CoPt5 (space group P-62m), (10-10) surface, 16.4 Å film / HISS / net magnetic moment μ: 0.8 μB per atom
Ce₂S₃, film, in (001) orientation,, about 8 Å thick / DFT (r2SCAN) / net magnetic moment μ: 0.4 μB per atom
MnSrTeO₆ (112̄0) surface (space group P312, No. 149), 5.1 Å film / r²SCAN+rVV10 / net magnetic moment μ: 0.3 μB per atom
Mn3Ga2Al2 (space group C2/m), (100) surface, 12.1 Å film / N12 / net magnetic moment μ: 1.0 μB per atom
Ti2FeIr2PdZnGa (space group I212121) / DFT (PBEsol) / net magnetic moment μ: 0.0 μB per atom
V₂RuBaO₈ (101̄0) surface (space group P3̄m1, No. 164), 9.5 Å film / DFT (r2SCAN) / net magnetic moment μ: 0.2 μB per atom
FeCoPtNi (space group I-4m2) / HISS (remark: doubtful: the cells may be in different spin or electronic states, so their differences needn't come from the stated change) / net magnetic moment μ: 1.6 μB per atom [lab value: Fe0.25Co0.25Ni0.25Pt0.25 (alloy, Fm-3m): saturation moment per atom = 1.456 μB (50 K, isothermal magnetization curve)]
VEuO₄, film, in (001) orientation,, about 11 Å thick, with Se for the outermost O / hybrid DFT (HSE06) (remark: doubtful: the k-mesh, or the interpolation on it, may be too coarse) / net magnetic moment μ: 1.1 μB per atom
Pd4AgSn, (100) film, about 8 Å thick (on the ordered crystal's own axes), with Ni for the outermost Pd / HSE12 / net magnetic moment μ: 0.3 μB per atom
GdNaSe₂ (space group R3̄m, No. 166) / HSEsol / net magnetic moment μ: 1.8 μB per atom
Co₄Fe, film, in (0001) orientation,, about 8 Å thick ({111} on the underlying cubic axes), with Pt for the outermost Co / DFT-LDA / net magnetic moment μ: 1.5 μB per atom
VMnRbBr₆ (112̄0) surface (space group P312, No. 149), 6.7 Å film / DFT (PBEsol) / net magnetic moment μ: 0.8 μB per atom